{"compound": "Sr2In", "space_group": "I4/mmm", "method": "rev-vdW-DF2", "average volume per atom [Å3/atom]": 39.4}
{"compound": "monoclinic ScBiO₃", "space_group": "Cc", "system": "+1.5% biaxial strain in the (100) plane", "method": "PET-OMat-S (machine-learned potential)", "average volume per atom [Å3/atom]": 14.4, "measured": "unstrained ScBiO3 (C2): volume 13.73 Å³/atom (diffraction)"}
{"compound": "Li3SbS4", "space_group": "P-43m", "system": "+1% biaxial strain in the (001) plane", "method": "r²SCAN+SOC", "average volume per atom [Å3/atom]": 21.8}
{"compound": "MoCo2", "space_group": "Cmcm", "system": "at 15 GPa", "method": "r²SCAN+rVV10+SOC", "average volume per atom [Å3/atom]": 11.1}